Simulation summary

* UAl intermetallic (Cmcm), (021) surface: r2SCAN work function 3.85 eV
* AsPO5 (P41212): r2SCAN density 4.04 g/cm³, energy above competing phases 213 meV/atom, cohesive energy 4.45 eV/atom
* As3Se4 (C2/m): r2SCAN+rVV10 net moment 0.00 μB/atom
* Ti4ON (I41md): r2SCAN density 5.01 g/cm³, energy above competing phases 23 meV/atom, cohesive energy 6.09 eV/atom, states at Fermi level 0.44 per eV per atom
* YCu4Zn8 intermetallic (I4/mmm), (001) surface: r2SCAN surface energy 1.37 J/m2
* Pt2AgGa intermetallic (P4/mmm): r2SCAN shear modulus 67 GPa, Young's modulus 180 GPa
* zinc indium tin phosphide ZnIn2SnP4 (I-42m): AMSET without the carriers' screening of phonons (r2SCAN's bands fitted to HSE06's, with spin-orbit coupling) mobility of holes at 600 K by AMSET 62 cm²/(V s), peak power factor with holes at 600 K by AMSET 44.2 μW/(cm K²), Seebeck coefficient with 10¹⁹ holes per cm³ at 600 K by AMSET 421 μV/K, peak figure of merit with holes at 600 K for an assumed lattice 1.12, mobility of holes at 600 K by AMSET along the second-best axis 62 cm²/(V s), rate at which polar phonons scatter holes in the pure crystal at 600 K 49.5 per ps
* InNb2C MAX phase: r2SCAN logarithmic mean energy of the phonons that couple in r2SCAN 23.7 meV, London penetration depth without defects in r2SCAN 55 nm, coherence length without defects in r2SCAN 1512 nm, product of λ and the phonons' mean square energy in r2SCAN 431 meV²
* magnesium osmium hydride Mg2OsH6 (Fm-3m): DD-r2SCANH with spin-orbit coupling excess of the least direct gap over the band gap by DD-r2SCANH 0.01 eV
* magnesium nickel germanide MgNiGe (Pnma): r2SCAN+rVV10 energy of formation -0.37 eV/atom
* Ti2NbO6 (P-31m): r2SCAN, from the optical spectrum plasma energy of the free electrons 1.82 eV
* scandium indium nitride Sc2InN (P63/mmc), temperature: 750: HSE06 share of the heat-carrying phonons' scattering that is by four-phonon collisions at 750 K by the Boltzmann equation in HSE06 14.2 %, free path beyond which half of the heat is carried at 750 K by the Boltzmann equation in HSE06 9.3 nm
* lutetium selenide Lu2Se (P63/mmc), (10-13) surface: r2SCAN+rVV10 surface energy 1.10 J/m2
* NbRhGe (Pnma): r2SCAN width of the hyperbolic range of photon energy 0.00 eV, chroma C* 3, lightness L* 79, redness a* 1, yellowness b* 3, least plasma energy over polarisations 1.45 eV
* ZB GaAs: evGW0 from r2SCAN least direct gap by evGW0 1.56 eV; vs measured: band gap = 1.42 eV (zincblende, 300 K, spectroscopic ellipsometry)
* (321)-oriented ordered Ag2Te0.5S2.5 surface (I4/m): r2SCAN+rVV10 surface energy 0.59 J/m2